Computed values

At the QSGW with the vertex level, alpha-germanium monosulfide shows a band gap by QSGW with the vertex of 1.93 eV and a least direct gap by QSGW with the vertex of 2.00 eV. In experiments on it, the band gap is 1.7 eV (approximate value) and the smallest direct gap is 1.6 eV (single crystal, room-temperature absorption).

According to r2SCAN+rVV10, the (310) facet of GaZnAgSe3 in #20 has an ionization potential of 5.83 eV.

According to r2SCAN+rVV10, against HSE06's band edges, Ni on Ga's site in Ga2Te3 in Cc has a defect's acceptor level, above the valence-band top of 0.29 eV, a defect's deepest level, from the nearer band edge of 0.30 eV, a peak of the defect's emission of 0.90 eV and a defect's classical barrier to capture of 1.31 eV.

At the optB86b-vdW level, ScSI in #59 shows a formation energy of -1.71 eV/atom.